DFT results

When trigonal indium gallium phosphide InGa2P3 [No. 156] (-3.6% biaxial (11-20) strain at constant perpendicular cell length) is calculated with HSE06@PBE, the calculated E_g^dir is 1.765 eV.
We ran HSE06@PBE on monoclinic AsSbSeTe2 [No. 8] (remark: doubtful: the gap is so narrow that the bands may be crossed or inverted) and found that its calculated E_g^dir is 0.114 eV.
When galena (PbS) [Fm-3m] is calculated with GW (G0W0 from PBE), the calculated E_g^dir is 0.719 eV. Experimentally, PbS (Fm-3m) has a smallest direct gap of 0.41 eV (rocksalt, 300 K).
When monoclinic Pb2ZrGeN4 [No. 8] (at 20 gigapascals) is calculated with hybrid DFT (HSE06), the calculated E_g^dir is 2.350 eV.
When monoclinic ordered GeS0.25Se0.5Te0.25 [No. 6] (ε_[100] = +1.5%, uniaxial) is calculated with PBE0@PBE, the calculated E_g^dir is 1.960 eV.
We ran PBEsol0 on Cd2SeTe [R3m] and found that its calculated E_g^dir is 1.676 eV.
We ran TASK on trigonal Cd6S3Se2Te [No. 156] (biaxially strained by +1.5% in the (0001) plane) and found that its calculated E_g^dir is 1.281 eV.
When cubic strontium cadmium fluoride SrCd3F8 [No. 221] (at 4 gigapascals) is calculated with HSE06@PBE, the calculated E_g^dir is 5.766 eV.
We ran optB88-vdW on half-Heusler HfNiSn and found that its calculated E_g^dir is 1.120 eV.
We ran DFT (PBEsol) on monoclinic ordered SnGe0.5Si1.5N4 [No. 6] (biaxially strained by +1.2% in the (001) plane) and found that its calculated E_g^dir is 1.924 eV.
We ran MS2 on tetragonal yttrium tantalum oxide YTaO4 [No. 115] and found that its calculated E_g^dir is 2.880 eV. As measured, YTaO4 (C2/c) has a band gap of 5.0 eV (transmittance).
When monoclinic hafnium platinum selenide HfPtSe4 [No. 10] (+1.6% biaxial (100) strain at constant perpendicular cell length) is calculated with DFT (PBEsol) (remark: doubtful: the gap is so narrow that the bands may be crossed or inverted), the calculated E_g^dir is 0.497 eV.
We ran PBE0 on Rh2O3(III)-type In2O3 and found that its calculated E_g^dir is 3.355 eV. In the lab, In2O3 (Ia-3) shows a band gap of 2.6 eV.
When a two-dimensional crystal of indium telluride InTe (+2% in-plane biaxial strain) is calculated with HSE03, the calculated E_g^dir is 1.517 eV.
We ran DFT (PBE) on InGaAl2S6 [R3] and found that its calculated E_g^dir is 1.467 eV.
When 4H diamond (C) [No. 194] is calculated with DFT (LDA), the calculated E_g^dir is 5.273 eV. Measurements on C (diamond, Fd-3m) find a smallest direct gap of 7.12 eV (natural diamond, onset of direct absorption, optical absorption).
We ran PBE+D3(BJ) on monoclinic ordered MoS0.5Se1.5 [No. 10] and found that its calculated E_g^dir is 1.106 eV.
When monoclinic GeSi2N4 [No. 11] (biaxially strained by +1.6% in the (001) plane) is calculated with DFT (PBE), the calculated E_g^dir is 3.404 eV.
We ran hybrid DFT (HSE06) on orthorhombic scandium indium nitride Sc2InN3 [No. 71] (ε_[100] = -3.6%, uniaxial) and found that its calculated E_g^dir is 2.764 eV.
When wurtzite CuCl is calculated with B3LYP, the calculated E_g^dir is 2.006 eV. Experiment gives CuCl (F-43m) a band gap of 3.4 eV.
When trigonal In6SbAs2P3 [No. 157] (biaxially strained by -2% in the (0001) plane) is calculated with PBEsol0, the calculated E_g^dir is 1.041 eV.
We ran BLYP on a sheet of In2SeS and found that its calculated E_g^dir is 1.151 eV.
We ran GW (G0W0 from PBE) on cubic hafnium tin oxide Hf3SnO8 [No. 221] and found that its calculated E_g^dir is 1.608 eV.
When trigonal gallium aluminum arsenide Ga2AlAs3 [No. 156] (ε_[11-20] = +1%, uniaxial) is calculated with LAK, the calculated E_g^dir is 1.546 eV.